Calculations on Y2RuNiZn [#44] with r2SCAN yield a density of states within about 0.2 eV of the Fermi level of 0.620 states/eV per atom. With r2SCAN, we obtain for gamma'-MoC [P63/mmc] (on the lattice of MoN) (remark: without LO-TO splitting) a highest zone-center phonon frequency of 734 cm-1. Calculations on GaAl2As3 [#71] with HSE06 yield a formation energy of -0.19 eV/atom. With r2SCAN, we obtain for InAl2AsSb2 [#156] a formation energy of -0.29 eV/atom. With r2SCAN, we obtain for AuAsO2 [#11] (remark: doubtful: it relaxed to a cell whose proportions differ from the given one's by over 8%) a hole mass (harmonic mean over directions) of 0.856 m_e, a shear modulus (Hill average) of 11.25 GPa, a Young's modulus (Hill average) of 29.51 GPa, a highest zone-centre vibration of the computed cell of 737.4 cm⁻¹, a Poisson's ratio (Hill average) of 0.312 and a longitudinal speed of sound in a polycrystal of 2.256 km/s. With HSE06, we obtain for LiYSe2 [#123] a calculated band gap of 0.98 eV. With AM05, we obtain for La3Sn [Pm-3m] a volume of 30.5 Å³/atom. As measured, it has a volume of 33.65 Å³/atom (diffraction). Calculations on AgInRuH6 [#149] with HSE06 yield a volume of 10.2 Å³/atom. With PBEsol, we obtain for Ba4H4At3Br [#107] a hole mass (harmonic mean over directions) of 0.612 m_e, a shear modulus (Hill average) of 14.42 GPa, a Young's modulus (Hill average) of 36.30 GPa, an elastic constant C11 of 57.73 GPa and an elastic constant C12 of 14.75 GPa. With r2SCAN, we obtain for Nd3SnN [#221] a formation energy of -1.24 eV/atom. With HSE06, we obtain for Ti3VCN3 [#25] a density of states within about 0.2 eV of the Fermi level of 0.336 states/eV per atom. Calculations on Sn2GeSiO8 [#35] with HSE06 yield a calculated band gap of 3.50 eV.